When Sn5STe4 [Imm2] (+1.5% biaxial strain in the (100) plane) is calculated with DFT-r2SCAN, the cell parameter a is 4.365 Å, the unit cell dimension b is 31.78 Å, the c is 4.666 Å, the density ρ is 5.828 g/cm3, the average nearest-neighbour interatomic distance is 2.959 Å and the shortest Sn–neighbor distance in the first coordination shell is 2.734 Å.

We ran HSE06+D3 on C4H5BrN2O [P-1] and found that its cell parameter a is 6.142 Å, its unit cell dimension b is 7.017 Å, its c is 7.618 Å, its density ρ is 2.003 g/cm3, its average nearest-neighbour interatomic distance is 1.224 Å and its shortest C–neighbor distance in the first coordination shell is 1.087 Å.

We ran DFT-r2SCAN on MgScTi4Ni6 [I4/mmm] (uniaxial [110] strain of -1.6%) and found that its cell parameter a is 4.260 Å, its c is 18.45 Å, its density ρ is 6.080 g/cm3, its average nearest-neighbour interatomic distance is 2.546 Å, its shortest Ni–neighbor distance in the first coordination shell is 2.460 Å and its largest Ni–ligand distance in the first coordination shell is 3.051 Å.

We ran r2SCAN+D3(BJ) on C26H10F4S4 [P21/c] (remark: doubtful: two programs disagree under rVV10) and found that its cell parameter a is 3.799 Å.

We ran DFT-r2SCAN on TiSn3S6Se2 [C2] (at 1.5 GPa) and found that its cell parameter a is 12.49 Å, its unit cell dimension b is 7.315 Å, its c is 7.306 Å, its density ρ is 4.538 g/cm3, its average nearest-neighbour interatomic distance is 2.510 Å and its shortest S–neighbor distance in the first coordination shell is 2.387 Å.

We ran DFT-r2SCAN on HfZrCo4 [F-43m] and found that its cell parameter a is 6.820 Å, its density ρ is 10.59 g/cm3 and its average nearest-neighbour interatomic distance is 2.544 Å.

We ran DFT-PBEsol on FeNi2Se4 [C2/m] (spins 120° spiral) and found that its cell parameter a is 11.55 Å, its unit cell dimension b is 3.569 Å, its c is 6.069 Å, its density ρ is 7.432 g/cm3 and its average nearest-neighbour interatomic distance is 2.367 Å.

When In7P6Sb [Cm] is calculated with DFT-r2SCAN, the cell parameter a is 14.05 Å, the unit cell dimension b is 4.241 Å, the c is 12.71 Å, the density ρ is 4.897 g/cm3, the average nearest-neighbour interatomic distance is 2.573 Å and the conventional unit cell angle β is 95.68 °.

We ran DFT-r2SCAN on InF3 (indium trifluoride) [R-3c] (remark: doubtful: the pseudopotential, basis or grid may have caused an error) and found that its cell parameter a is 5.246 Å, its c is 14.71 Å and its density ρ is 4.885 g/cm3. In the lab, it shows a = 5.419, c = 14.43 Å (VF3 type) and a density of 4.39 g/cm³ (hexagonal, 298 K).

When ScPt6Ag [P4/mmm] (-0.8% (001) biaxial strain) is calculated with DFT-r2SCAN, the cell parameter a is 3.933 Å, the c is 8.070 Å, the density ρ is 17.60 g/cm3, the average nearest-neighbour interatomic distance is 2.781 Å, the shortest Sc–neighbor distance in the first coordination shell is 2.781 Å and the largest Sc–ligand distance in the first coordination shell is 2.801 Å.

We ran DFT-HSE06 on tetragonal silver indium disulfide (+0.75% (001) biaxial strain) and found that its cell parameter a is 5.955 Å, its c is 11.23 Å, its density ρ is 4.783 g/cm3, its average nearest-neighbour interatomic distance is 2.504 Å, its shortest S–neighbor distance in the first coordination shell is 2.477 Å and its largest S–ligand distance in the first coordination shell is 2.587 Å. In experiments on unstrained AgInS2 (chalcopyrite, I-42d), a = 5.828, c = 11.19 Å (298 K, low-temperature form) and the density is 5 g/cm³ (X-ray).

When Ba3In2O6 [I4/mmm] (-0.8% (001) biaxial strain) is calculated with DFT-r2SCAN, the cell parameter a is 4.173 Å, the c is 21.79 Å, the density ρ is 6.456 g/cm3, the average nearest-neighbour interatomic distance is 2.253 Å, the shortest O–neighbor distance in the first coordination shell is 2.091 Å and the largest O–ligand distance in the first coordination shell is 2.127 Å. Measurements on unstrained Ba3In2O6 (I4/mmm) find a = 4.187, c = 21.704 Å (diffraction).

We ran DFT-r2SCAN on SnGe6Se3S2Te2 [Imm2] (at 2 GPa) and found that its cell parameter a is 3.930 Å, its unit cell dimension b is 5.717 Å, its c is 29.33 Å, its density ρ is 5.597 g/cm3, its average nearest-neighbour interatomic distance is 2.635 Å and its shortest S–neighbor distance in the first coordination shell is 2.510 Å.

When C7H7BrN2S [P-1] (under 3 GPa pressure) is calculated with HSE06+D3, the cell parameter a is 4.968 Å, the unit cell dimension b is 8.339 Å, the c is 9.029 Å, the density ρ is 2.100 g/cm3, the average nearest-neighbour interatomic distance is 1.187 Å and the shortest Br–neighbor distance in the first coordination shell is 1.875 Å. Experimentally, C7H7BrN2S (P-1) has a = 5.531, b = 8.532, c = 9.425 Å (single crystal, 100 K, single-crystal X-ray diffraction, on the paper's own axes).

When MgGa2SSe3 [P1] (uniaxial [001] strain of +2%) is calculated with DFT-HSE06, the cell parameter a is 5.642 Å, the unit cell dimension b is 5.721 Å, the c is 6.797 Å, the density ρ is 4.097 g/cm3, the average nearest-neighbour interatomic distance is 2.375 Å and the largest Ga–ligand distance in the first coordination shell is 2.425 Å.

When Ta5VPt2 [P-4m2] (FM ordering) is calculated with DFT-PBEsol, the cell parameter a is 5.108 Å, the c is 5.032 Å, the density ρ is 17.02 g/cm3 and the average nearest-neighbour interatomic distance is 2.606 Å.